First-principles data

indium(III) selenide (P63mc, No. 186) by optB86b-vdW -> volume per atom 26 Å³ per atom; vs measured: In2Se3 (R-3m): volume = 27.85 Å³/atom (diffraction)
ScAg3In2 (P63/mmc) by r2SCAN -> shear modulus μ 24 GPa, Young's modulus of elasticity 66 GPa